Formula, Space group, Case, Theory, Remark, Result, experiment
Rh2ZnSi, P4/mmm, -, hybrid DFT (HSE06), -, bulk modulus K 203 GPa, -
MgO, -, (110) plane strained biaxially by +2.4%, DFT (r2SCAN), -, density 3.487 g/cm³; nearest-neighbor distance averaged over all atoms 2.114 Å; shortest Mg–neighbor distance in the first coordination shell 2.114 Å; maximum distance from Mg to its first-shell neighbors 2.148 Å; perpendicular strain ε⊥ along the (110) normal -0.830 %, unstrained MgO (Fm-3m): density 3.5 g/cm³ (pore-free)
β-CuCNS, P63mc, [0001]–[1-100] shear strain: +5.4%, DFT (PBEsol), without LO-TO splitting, highest Γ-point phonon frequency 2165 cm^-1, "unstrained CuCNS (3-layer polytype, R3m): highest zone-centre phonon 2173 cm⁻¹ (powder, Raman)"
zinc-blende SiGe, F-43m, -, DFT (r2SCAN), -, volume per atom 21.3 Å³/atom, -